Calculated properties

We ran MACE-MPA-0 (machine-learned potential) on NbTaLi<sub>2</sub>O<sub>6</sub> in P4/m and found that its elastic stiffness constant C<sub>44</sub> is 65.66 GPa. We ran PBE on Pd<sub>5</sub>Co<sub>2</sub>Fe<sub>3</sub> in C2/m (ε<sub>biax</sub> = +1.6% in the (100) plane) and found that its volume per atom is 13.9 Å³/atom. We ran PBE+D3(BJ) on NbW<sub>3</sub>S<sub>4</sub>Te<sub>4</sub> in Pm (ε<sub>biax</sub> = +1.2% in the (010) plane) and found that its volume per atom is 22.0 Å³/atom. When TaTiSr<sub>2</sub>O<sub>6</sub> in P4/mmm (+3% [100] uniaxial strain) is calculated with MACE-MPA-0 (machine-learned potential), the strain energy is 9.315 meV atom⁻¹ and the uniaxial stress (+ tensile, − compressive) is 7.392 GPa. When NbSrO<sub>3</sub> in Imma is calculated with r2SCAN (remark: doubtful: it includes the strain energy of another functional's geometry), the E<sub>f</sub> is -3.02 eV/atom. We ran PBE on Cu<sub>2</sub>Co in C2/m and found that its ⟨d<sub>NN</sub>⟩ (Co site, 12-fold coordination) is 2.541 Å. When Zr<sub>2</sub>LaKO<sub>6</sub> in I-42m is calculated with r2SCAN, the a-axis lattice constant is 5.746 Å, the c is 8.416 Å, the crystallographic density D<sub>x</sub> is 5.455 g/cc and the mean nearest-neighbour distance is 2.203 Å. When Zn<sub>2</sub>Mg<sub>3</sub>O<sub>5</sub> in R-3m (-1.5% [0001] uniaxial strain) is calculated with rigid-ion Morse (force field), the strain energy is 1.826 meV atom⁻¹ and the uniaxial stress (+ tensile, − compressive) is -4.138 GPa. When MoTiHf<sub>2</sub>Si<sub>2</sub> in P2<sub>1</sub>/m (ε<sub>biax</sub> = +2.4% in the (010) plane) is calculated with MACE-MPA-0 (machine-learned potential), the volume per atom is 17.1 Å³/atom. When Li2BiNbO6 in Amm2 is calculated with PBE, the crystallographic density D<sub>x</sub> is 4.447 g/cc, the mean nearest-neighbour distance is 1.942 Å, the a-axis lattice constant is 5.890 Å, the lattice parameter b is 6.777 Å, the c is 7.705 Å and the ⟨d<sub>NN</sub>⟩ (Bi site, 5-fold coordination) is 2.102 Å. We ran HSE06 on CeLa<sub>3</sub>O<sub>4</sub> in Amm2 (at 15 GPa) and found that its net spin moment is 0.62 μB per atom. When Sn<sub>3</sub>GeO<sub>8</sub> in Immm (ε<sub>biax</sub> = +1.5% in the (100) plane) is calculated with TPSS, the directionally averaged hole effective mass (harmonic mean) is 1.415 m_e. When Cu<sub>2</sub>Ni<sub>2</sub>Co in R3m (ε<sub>biax</sub> = +1% in the (0001) plane) is calculated with SevenNet-l3i5 (machine-learned potential), the volume per atom is 11.4 Å³/atom. When CaCoCO4 in Ccc2 is calculated with PBE+U, the E<sub>f</sub> is -2.19 eV/atom. When ZrCoLa<sub>2</sub>O<sub>6</sub> in P4/mmm is calculated with PBEsol, the a-axis lattice constant is 3.996 Å, the c is 7.854 Å, the crystallographic density D<sub>x</sub> is 6.936 g/cc and the mean nearest-neighbour distance is 2.083 Å. We ran PBE+D3(BJ) on GeSSe in P-3m1 (ε<sub>biax</sub> = +1.5% in the (0001) plane) and found that its electronic DOS in a window of about ±0.2 eV centered on the Fermi energy is 0.194 states/eV per atom, its strain energy is 4.024 meV atom⁻¹ and its average in-plane stress (tensile positive) is 2.157 GPa. We ran rev-vdW-DF2 on SnPb<sub>4</sub>Se<sub>4</sub>Te in R3m (ε<sub>biax</sub> = -0.75% in the (0001) plane) and found that its theoretical energy gap is 0.17 eV. In the lab, unstrained SnPb4Se4Te (alloy, Fm-3m) shows a band gap of 0.14 eV (300 K, handbook value). When NbRuO<sub>4</sub> in Cmmm (ε<sub>biax</sub> = +0.8% in the (100) plane) is calculated with PET-OMat-S (machine-learned potential), the volume per atom is 11.7 Å³/atom. When HfHg<sub>2</sub>Se<sub>4</sub> in I-4 is calculated with PBEsol, the directionally averaged hole effective mass (harmonic mean) is 0.911 m_e. We ran r2SCAN on AlIn<sub>2</sub>P<sub>3</sub> in Imm2 and found that its volume per atom is 23.8 Å³/atom. When Hg<sub>5</sub>SeTe<sub>4</sub> in Cm (ε<sub>biax</sub> = +1% in the (001) plane) is calculated with PBEsol, the a-axis lattice constant is 15.27 Å, the lattice parameter b is 4.612 Å, the c is 11.13 Å, the crystallographic density D<sub>x</sub> is 7.857 g/cc, the mean nearest-neighbour distance is 2.764 Å and the smallest first-neighbour distance of mercury is 2.672 Å. We ran SevenNet-l3i5 (machine-learned potential) on In<sub>3</sub>PAsSb in P3m1 and found that its elastic stiffness constant C<sub>44</sub> is 17.67 GPa. We ran r2SCAN on TaHfC<sub>2</sub> in C2/m (C2/m ordering) and found that its E<sub>f</sub> is -0.98 eV/atom. When Cu<sub>6</sub>PtCo in P-6m2 (ε<sub>biax</sub> = -1.5% in the (0001) plane) is calculated with PBE, the a-axis lattice constant is 5.135 Å, the c is 4.286 Å, the crystallographic density D<sub>x</sub> is 10.78 g/cc, the mean nearest-neighbour distance is 2.544 Å, the smallest first-neighbour distance of platinum is 2.567 Å and the maximum distance from Pt to its first-shell neighbors is 2.621 Å. When Al4S2SeTe in P3m1 (at 3 GPa) is calculated with r2SCAN+D3(BJ) (remark: without LO-TO splitting), the maximum zone-center phonon frequency (no LO-TO splitting) is 489 cm^-1. When silver nitrite in Imm2 is calculated with rVV10, the electron effective mass m* is 1.65 m_e. We ran GFN1-xTB (tight binding) on CuPt-ordered InAlP2 in R3m and found that its volume per atom is 23.8 Å³/atom. When Zn<sub>3</sub>CdSTe<sub>3</sub> in Pm (ε<sub>biax</sub> = +2% in the (001) plane) is calculated with HSE06@PBE, the theoretical energy gap is 1.50 eV. When SnSi<sub>7</sub> in Pmm2 is calculated with GFN1-xTB (tight binding), the volume per atom is 23.0 Å³/atom. We ran MACE-MPA-0 (machine-learned potential) on Fe<sub>3</sub>Mn<sub>2</sub> in Fmmm and found that its bulk modulus B is 102 GPa. Measurements on Fe3Mn2 (alloy, Fm-3m) find a bulk modulus of 123 GPa (293 K, ultrasonic pulse-echo overlap). When H<sub>2</sub>CdO<sub>2</sub> in P-3m1 (ε<sub>biax</sub> = -1% in the (0001) plane) is calculated with MACE-MPA-0+D3(BJ) (machine-learned potential), the volume per atom is 10.0 Å³/atom. When unstrained H2CdO2 (Cm) is measured, the volume is 9.85 Å³/atom (diffraction). When CoRh in P-6m2 is calculated with PBEsol, the a-axis lattice constant is 2.619 Å, the c is 4.141 Å, the crystallographic density D<sub>x</sub> is 10.92 g/cc, the mean nearest-neighbour distance is 2.564 Å, the smallest first-neighbour distance of cobalt is 2.564 Å and the maximum distance from Co to its first-shell neighbors is 2.619 Å.